When a nanosheet of ordered ZnCl0.5Br1.5 is calculated with DFT (PBEsol), the E_vac − E_VBM is 6.97 eV. When delafossite InCuO2 (space group R-3m, #166) (-1% [0001] uniaxial strain) is calculated with r2SCAN meta-GGA (remark: without LO-TO splitting), the maximum zone-center phonon frequency (no LO-TO splitting) is 681 cm-1. In the lab, unstrained InCuO2 (3-layer polytype, R-3m) shows a highest zone-centre phonon of 678 cm⁻¹ (powder, Raman). We ran HSE06@PBE on GaSBr (space group Pmmn, #59) (-3.6% [010] uniaxial strain, lateral dimensions fixed) and found that its calculated E_gap is 2.08 eV. We ran MACE-MPA-0+D3(BJ) (machine-learned potential) on TaBiC2 (space group R3m, #160) (remark: doubtful: it relaxed to a cell whose proportions differ from the given one's by over 8%) and found that its volume is 17.1 Å³/atom. When Y3Sc4N7 (space group C2/m) (-1.2% biaxial strain in the (001) plane) is calculated with DFT (PBE), the volume is 12.7 Å³/atom. When Tl2CO3 (space group C2/m, #12) (+4.5% isotropic strain within the (010) plane) is calculated with AM05 (remark: doubtful), the hole eff. mass (directional harmonic avg.) is 3.247 m_0. When ordered In0.5Ga0.5S0.25Se0.75 (space group P3m1, #156) is calculated with PET-OMat-S+D3(BJ) (machine-learned potential), the shear modulus (VRH average) is 16.37 GPa, the VRH Young's modulus is 41.72 GPa, the elastic stiffness constant C11 is 76.71 GPa, the elastic stiffness constant C12 is 25.43 GPa, the elastic stiffness constant C13 is 12.77 GPa and the elastic stiffness constant C33 is 40.50 GPa. When TiPbSr2O6 (space group P4mm, #99) (+1% [100] uniaxial strain) is calculated with DFT (PBEsol), the electron effective mass m* is 0.29 m_0. When InGa4AlAs6 (space group R3) is calculated with HSE06@PBE, the calculated E_gap is 1.07 eV. We ran optB88-vdW on Pt4MgNa (space group P-6, #174) (remark: doubtful: it includes the strain energy of another functional's geometry) and found that its formation energy from the elements is -0.32 eV/atom. When NaBeSb (space group P63/mmc) (-0.8% biaxial strain in the (0001) plane) is calculated with DFT (PBEsol), the strain perpendicular to the (0001) plane is 0.402 %. We ran DFT (PBEsol) on Li2PtH4 (space group I4/mmm) and found that its shear modulus (VRH average) is 16.39 GPa, its VRH Young's modulus is 42.72 GPa, its elastic stiffness constant C11 is 93.68 GPa, its elastic stiffness constant C12 is 9.04 GPa and its elastic stiffness constant C13 is 13.35 GPa.